Calculated properties

According to HISS, CuVO3 [No. 63] (remark: doubtful) has a computed band gap of 2.03 eV.
At the SevenNet-0 (machine-learned potential) level, In3Sc2Os [No. 123] (remark: without LO-TO splitting) shows a top optical phonon of 236 cm⁻¹.
At the PBEsol level, BaLuPd2P2 [No. 164] shows an elastic constant C33 of 130.8 GPa, an elastic constant C44 of 38.23 GPa, a Drude plasma energy (mean over directions) of 3.761 eV, a Drude plasma energy (in the basal plane) of 4.586 eV, a Drude plasma energy (along c) of 0.616 eV and a resistivity times mean free path, ρλ (mean over directions) of 25.14 10⁻¹⁶ Ω m².
At the HISS level, Cs2TeCl4Br2 [No. 139] shows an elastic Debye temperature of 119.0 K.
At the r2SCAN+D3(BJ)-ATM level, gahnite (zinc aluminate) (remark: without LO-TO splitting) shows a top optical phonon of 786 cm⁻¹. Experiment gives it a highest zone-centre phonon of 758 cm⁻¹ (single crystal, Raman).
At the LDA level, KSeO2H [P21/m] shows a volume of 15.0 Å³ per atom.
According to PET-OMAD-S (machine-learned potential), MgPt2Al [No. 123] has a bulk modulus of 164 GPa.
According to PBEsol, InAl2P2As [P3m1] has an elastic constant C13 of 41.18 GPa, an elastic constant C33 of 144.8 GPa, an elastic constant C44 of 32.50 GPa, a Poisson's ratio (Hill average) of 0.283, a Vickers hardness (empirical estimate) of 5.685 GPa and a longitudinal speed of sound in a polycrystal of 5.793 km/s.
According to WC, CoSn2 (cobalt distannide) [No. 225] has a volume of 19.1 Å³ per atom. When CoSn2 (I4/mcm) is measured, the volume is 18.42 Å³/atom (diffraction).
According to r2SCAN, Mg3Ca [No. 221] has a volume of 26.9 Å³ per atom.
At the SevenNet-0 (machine-learned potential) level, Ti2PdB2 [No. 65] (remark: doubtful: it relaxed to a cell whose proportions differ from the given one's by over 8%) shows a volume of 11.3 Å³ per atom.
At the r2SCAN level, TaMo8 [No. 139] (pressure: 3 GPa) shows a lattice constant a of 9.463 Å, a lattice constant c of 3.154 Å, a density of 11.15 g/cm³, a mean distance to the nearest neighbour of 2.708 Å, a shortest distance from Ta to its first shell of neighbours of 2.756 Å and a longest distance from Ta to its first shell of neighbours of 2.756 Å.
At the r2SCAN+SOC level, Zr2HfIn3 [No. 123] shows an energy of formation of -0.38 eV per atom.
According to HSE06, TiZn5 [No. 65] has a volume of 15.0 Å³ per atom.
At the PBEsol level, Nb3Co2Al3 [No. 189] shows a lowest optical phonon at the zone centre (negative if imaginary) of 129.4 cm⁻¹.
According to r2SCAN, FeCu4S4 [No. 121] (pressure: 3 GPa) has a volume of 16.1 Å³ per atom.
According to rVV10, WMo3Se8 [P-6m2] (-0.75% uniaxial strain along [11-20]) has a lowest optical phonon at the zone centre (negative if imaginary) of 15.47 cm⁻¹.
According to rVV10, AlSnTe3 [P-31m] has a lowest optical phonon at the zone centre (negative if imaginary) of 20.68 cm⁻¹.
At the CAM-B3LYP level, Ge3Si2 [No. 166] (biaxial ε∥ = +4.5%, (0001) plane) shows a computed band gap of 2.69 eV. Measurements on Si0.4Ge0.6 (alloy, amorphous) find an optical gap of 1.53 eV (film, hydrogenated (about 10 at.% H), E04 gap (absorption 10^4 cm-1), photothermal deflection spectroscopy).
According to SCAN+rVV10, K3LuNb2O8 [No. 164] has a computed smallest direct gap of 4.881 eV.
According to BEEF-vdW, Y2Si2Se7 [C2/m] has a volume of 29.1 Å³ per atom.
According to r2SCAN+rVV10, Pt2CuAl [No. 123] has a resistivity times mean free path, ρλ (in the basal plane) of 23.75 10⁻¹⁶ Ω m² and a resistivity times mean free path, ρλ (along c) of 15.39 10⁻¹⁶ Ω m².
At the r2SCAN level, BaSr2ZrAl2O9 [No. 164] (biaxial ε∥ = -0.5%, (0001) plane) shows a density of states within about 0.4 eV of the Fermi level of 0.618 states/eV per atom, an energy relative to the unstrained cell of 0.590 meV/atom and a mean in-plane stress, positive in tension of -1.563 GPa.
According to LDA, Ca2Bi2O7 [No. 12] has a computed band gap of 1.02 eV.
At the r2SCAN level, LaAgGa2Al [No. 44] shows an energy of formation of -0.54 eV per atom.
According to HISS+SOC, TaMoN [No. 129] has a computed band gap of 0.00 eV.
According to PET-OMat-S (machine-learned potential), zinc-blende BeSe [F-43m] (+0.8% biaxial strain in the (110) plane) has an energy relative to the unstrained cell of 1.198 meV/atom and a mean in-plane stress, positive in tension of 1.355 GPa.
According to PET-OMAD-S+D3(BJ) (machine-learned potential), Y2Sc2AlN5 [No. 160] has a bulk modulus of 196 GPa.
At the HSE06 level, InGa5P4As2 [No. 1] shows a computed smallest direct gap of 1.815 eV and a hole mass (harmonic mean over directions) of 0.192 m_e.
According to DD-r2SCANH, Hg2SiSeS3 [No. 1] has a computed band gap of 2.18 eV.
At the PBEsol level, Sr2CoPdN [No. 123] shows a volume of 19.6 Å³ per atom.
According to r2SCAN, Fr2ZnCdI6 [P-3m1] (on the lattice of Fr2MgZnI6) has a lowest optical phonon at the zone centre (negative if imaginary) of 24.63 cm⁻¹, a mean electronic relative permittivity of 3.885, a long-wavelength refractive index (mean over directions) of 1.971 and a birefringence (extraordinary less ordinary index) of 0.064.